First-principles data

[DFT-PBEsol] Ni3InSn2 in P6/mmm, +3% biaxial strain in the (0001) plane, other dimensions held: calculated band gap = 0.00 eV
[B1WC] chalcopyrite zinc silicon arsenide: calculated band gap = 1.85 eV [measured: band gap = 1.7 eV (chalcopyrite, 298 K)]
[DFT-HSE06] rhombohedral ordered Sn₀.₁₂₅Si₀.₈₇₅ in R3m, rhombohedral: calculated band gap = 0.50 eV
[rVV10] tetragonal Na₂Bi₂O₂SSe in P4mm, tetragonal: calculated band gap = 0.78 eV
[vdW-DF3-opt2] tetragonal ordered InP₀.₈Sb₀.₂ in I4̄m2, tetragonal: calculated band gap = 0.00 eV
[DFT-HSE06] tetragonal RuRh₂Pt in I4̄m2, tetragonal, +0.5% uniaxial strain along [001]: calculated band gap = 0.00 eV
[DFT-HSE06] Cs3Bi2Br9 in P-3m1, -3% biaxial strain in the (0001) plane: calculated band gap = 3.36 eV [measured: unstrained Cs3Bi2Br9 (P-3m1): optical gap = 2.62 eV (powder, absorption edge)]
[DFT-HSE06] trigonal HfW₃C₂As₂ in P3m1, trigonal: calculated band gap = 0.00 eV
[HISS] B20 cobalt monogermanide: calculated band gap = 0.00 eV [measured: band gap = 0 eV (metallic, no gap)]
[HSE06+D3(BJ)] triclinic H₂InIBr₄ in P1, triclinic: calculated band gap = 3.53 eV
[DFT-HSE06] trigonal PbRuTeO₆ in P312, trigonal, -2% biaxial strain in the (0001) plane: calculated band gap = 1.68 eV
[DFT-HSE06] Ir2CoNi in I-4m2: calculated band gap = 0.00 eV
[RS-DDH] orthorhombic AlBN₂ in Pmc2₁, orthorhombic, -1.2% biaxial strain in the (100) plane: calculated band gap = 6.19 eV
[DFT-PBEsol] Zr2Mo2C3Si in Imm2: calculated band gap = 0.00 eV
[DFT-r2SCAN] orthorhombic Rb₂TeS₂ in Cmc2₁, orthorhombic, +3% biaxial strain in the (001) plane: calculated band gap = 1.39 eV
[HSEsol] tetragonal LuCr₂Si₂ in I4/mmm, tetragonal: calculated band gap = 0.00 eV
[r2SCANh] rhombohedral ordered Sn₀.₅Ge₀.₂₅Si₀.₂₅ in R3m, rhombohedral, -1.5% biaxial strain in the (0001) plane: calculated band gap = 0.68 eV
[DFT (LDA)] monoclinic Ca₆Al₂O in C2/m, monoclinic: calculated band gap = 0.00 eV
[DFT-HSE06] trigonal La₂Zn₃ in P3̄m1, trigonal: calculated band gap = 0.00 eV
[DFT (LDA)] hexagonal InGaAlN₃ in P6₃mc, hexagonal: calculated band gap = 0.95 eV
[DFT-HSE06] orthorhombic PbGe₃Si₆ in Imm2, orthorhombic: calculated band gap = 0.34 eV
[PBEsol0] orthorhombic Ag₂HgSnS₂Se₂ in Fmm2, orthorhombic, -2.4% biaxial strain in the (001) plane: calculated band gap = 1.12 eV
[HISS] rhombohedral Sc₅Al₂N₇ in R3̄m, rhombohedral: calculated band gap = 1.90 eV
[DFT-HSE06] orthorhombic ZrAgInAl in Pmmm, orthorhombic: calculated band gap = 0.00 eV